Calculated properties

When SrRuSe3 in Pnma is calculated with DFT-PBEsol, the mean density of states in a window of roughly ±0.4 eV centred on E$_F$ is 0.874 states/eV per atom.
We ran DFT-r2SCAN on Hg3Zn5S6Te2 in P3m1 and found that its bulk modulus is 61 GPa.
When tetragonal BePb$_3$S$_4$ in I-42m is calculated with PET-OMAD-S (machine-learned potential), the atomic volume is 28.0 Å³/atom.
When tetragonal Mg$_3$Lu$_4$Al in P4/mmm (+2.4% biaxial strain in the (001) plane, other dimensions held) is calculated with r2SCAN+D3(BJ)+SOC, the mean density of states in a window of roughly ±0.2 eV centred on E$_F$ is 0.719 states/eV per atom, the E$_{strain}$ is 9.745 meV/atom and the average in-plane stress (σ$_{xx}$ + σ$_{yy}$)/2 (tensile > 0) is 2.629 GPa.
We ran PBEsol+DMFT on monoclinic CoTeI in P2$_1$/m and found that its maximum PM-phase persistent d-shell moment is 0.102 Bohr magnetons and its maximum short-time (τ = 0) d-shell moment is 1.349 Bohr magnetons.
When NiBaO₂ in No. 63 (biaxially strained by +2.4% in the (100) plane) is calculated with WC, the computed bandgap energy is 0.43 eV.
We ran PET-OMAD-S (machine-learned potential) on tetragonal Sn$_3$CGe$_2$ in P-4m2 (+0.75% uniaxial strain along [001]) and found that its atomic volume is 23.8 Å³/atom.
In the lab, TiS2 (C2/m) at ambient pressure shows a volume of 39.12 Å³/atom (diffraction). We ran BEEF-vdW on rhombohedral titanium(IV) sulfide in R-3m (at 2 GPa) and found that its atomic volume is 20.5 Å³/atom.
We ran mBEEF on tetragonal GaSnBi in I4mm (+1% biaxial strain in the (100) plane, other dimensions held) and found that its mean density of states in a window of roughly ±0.2 eV centred on E$_F$ is 0.497 states/eV per atom and its Fermi-surface average of v$_F$ is 11.02 10⁵ m/s.
When monoclinic C$_{10}$H$_4$Bi$_2$S$_2$ in P2$_1$/c (+1% biaxial strain in the (001) plane) is calculated with r2SCAN+D3(BJ), the longest S–neighbour distance in the first coordination sphere is 1.743 Å and the (001) out-of-plane strain is -0.420 %.
We ran SOGGA11 on monoclinic TlSeO$_2$F in P2$_1$/m and found that its harmonic mean of the directional hole effective masses is 2.073 m_0.
When monoclinic Lu$_2$Nb$_2$SiO$_9$ in C2/m is calculated with SevenNet-0 (machine-learned potential), the atomic volume is 12.4 Å³/atom.
We ran HISS on LiIrSi2O6 in R3 and found that its atomic volume is 8.4 Å³/atom.
When Ta4N5 in I4/m (-3% uniaxial strain along [100]) is calculated with DFT-PBEsol, the atomic volume is 10.8 Å³/atom.
When alpha-ruthenocene (C$_{10}$H$_{10}$Ru) (+4.5% shear strain between [100] and [001]) is calculated with optB88-vdW, the effective mass of electrons is 1.38 m_0.
We ran DFT-r2SCAN on Fe5In in Cmmm and found that its magnetic moment per atom is 2.25 μ_B/atom.
We ran DFT-r2SCAN on tetragonal Ti$_2$Ru$_4$Ni$_2$B in I4/mmm and found that its mean density of states in a window of roughly ±0.2 eV centred on E$_F$ is 0.499 states/eV per atom, its Hill-averaged shear modulus G$_H$ is 114.4 GPa, its modulus of elasticity (Hill average) is 297.9 GPa, its C$_{11}$ is 416.2 GPa, its C$_{12}$ is 148.1 GPa and its C$_{13}$ is 203.7 GPa.
When orthorhombic Ti$_3$In$_5$ in Pmmm is calculated with PET-OMat-S (machine-learned potential), the bulk modulus is 82 GPa.
We ran DFT-r2SCAN on trigonal BeHg$_4$S$_5$ in P3m1 and found that its atomic volume is 23.7 Å³/atom.
When tetragonal Rh$_4$LiGaGe$_2$ in P4/mmm is calculated with LDA (VWN), the mean density of states in a window of roughly ±0.2 eV centred on E$_F$ is 0.431 states/eV per atom.
We ran DFT-PBEsol on NaLi2AgI4 in Ama2 and found that its longitudinal wave velocity of the polycrystalline aggregate is 2.356 km s⁻¹, its polycrystalline transverse sound velocity is 0.940 km s⁻¹ and its elastic-constant Debye temperature T$_D$ is 97.12 K.
We ran DFT-r2SCAN on monoclinic CaIrCoSi$_2$ in C2 and found that its atomic volume is 15.8 Å³/atom.
When Ca2TaZrO6 in R3 is calculated with DFT-HSE06, the mean density of states in a window of roughly ±0.2 eV centred on E$_F$ is 0.251 states/eV per atom.
We ran DFT-PBEsol on monoclinic ordered Ca$_2$Mg$_{0.5}$Cd$_{0.5}$PAs in Cm (+0.5% biaxial strain in the (001) plane) and found that its effective mass of electrons is 0.35 m_0.